{"compound": "Ge2Si(001) slab", "space_group": "No. 15", "system": "H-capped slab of thickness 6.5 Å", "method": "HSE06@PBE", "valence band maximum below the vacuum level [eV]": 5.0}
{"compound": "AlCo", "system": "thin film exposing the (110) face, ca. 8 Å thick", "method": "PBEsol", "density of states N(E) averaged over approximately EF ± 0.2 eV [states/eV per atom]": 0.702}
{"compound": "AlRu2Ta(110) slab", "space_group": "No. 123", "system": "8.8-Å-thick slab", "method": "r2SCAN", "remark": "doubtful: it includes the strain energy of another functional's geometry", "surface energy [J m⁻²]": 2.6}
{"compound": "GeMg2Se3(11-20) slab", "space_group": "No. 164", "system": "3.9-Å-thick slab", "method": "PBEsol", "valence band maximum below the vacuum level [eV]": 5.6}
{"compound": "HgCs2Te2", "space_group": "No. 55", "method": "PET-MAD-S 1.6 (machine-learned potential)", "ΔHf [eV atom⁻¹]": -1.0}
{"compound": "BaSrTi2O6", "space_group": "Pmm2", "system": "Fe substituting for Ti (site 1 of 2), 1 in 8", "method": "r2SCAN", "remark": "doubtful: the run may have ended in a false, metastable or unconverged electronic or spin state", "total spin magnetic moment of the cell [μB]": 2, "largest on-site spin moment [μB]": 1.789}
{"compound": "B2 AlRh(110) slab", "system": "4.2-Å-thick slab", "method": "PET-MAD-S 1.6 (machine-learned potential)", "surface energy [J m⁻²]": 2.2}
{"compound": "3R-TaS2", "system": "atomically thin sheet, 4-layer", "method": "revPBE", "workfunction [eV]": 5.9, "experiment": "TaS2 (P63/mmc): work function = 5.6 eV"}
{"compound": "InGaAl2P4", "space_group": "P3m1", "system": "(11-20) surface, 5.9 Å film", "method": "PBEsol", "surface energy [J m⁻²]": 0.8}
{"compound": "Sn2ZrHfN4Cl4", "system": "atomically thin sheet", "method": "LAK", "remark": "doubtful: it includes the strain energy of another functional's geometry", "mixing energy relative to isostructural ZrSnN2Cl2 and HfSnN2Cl2 sheets [meV per atom]": 0.092}
{"compound": "SiGe5C6", "space_group": "No. 157", "method": "PBEsol", "compression modulus [GPa]": 192}
{"compound": "InAlSc4N6", "space_group": "No. 6", "method": "PET-OMat-S (machine-learned potential)", "Voigt–Reuss–Hill shear modulus [GPa]": 123.5, "Young's modulus (Voigt–Reuss–Hill average) [GPa]": 305.3, "highest Γ-point phonon frequency of the simulation cell [cm-1]": 661.4, "alloy formation enthalpy from the P21/m parent compounds Sc2InN3 and Sc2AlN3 [meV per atom]": 25.42}
{"compound": "ordered Ta0.5Nb0.5Al3(010) slab", "space_group": "No. 12", "system": "3.8-Å-thick slab", "method": "PBE", "remark": "doubtful: it includes the strain energy of another functional's geometry", "surface energy [J m⁻²]": 2.1}
{"compound": "As2S3", "system": "neutral S vacancy defect (VS) (site 2 of 2) in a sheet, periodic cell with 30 atoms", "method": "HSE06", "valence band maximum below the vacuum level [eV]": 6.4}
{"compound": "Sn2Ti2S7Se", "space_group": "No. 156", "system": "neutral Sn-on-Ti antisite (SnTi) (next to 6 S), periodic cell with 36 atoms", "method": "PBE+D3(BJ)", "mean radial shift ⟨Δr⟩ of the defect's first neighbours (negative if inward) [Å]": 0.118, "maximum displacement of a host atom from its unrelaxed position [Å]": 0.129}
{"compound": "Fe2YSi2", "space_group": "No. 139", "system": "Si-site In (InSi), 1 of 10 replaced", "method": "LDA", "remark": "doubtful: it includes the strain energy of another functional's geometry", "substitution energy E_sub [eV]": 2.9}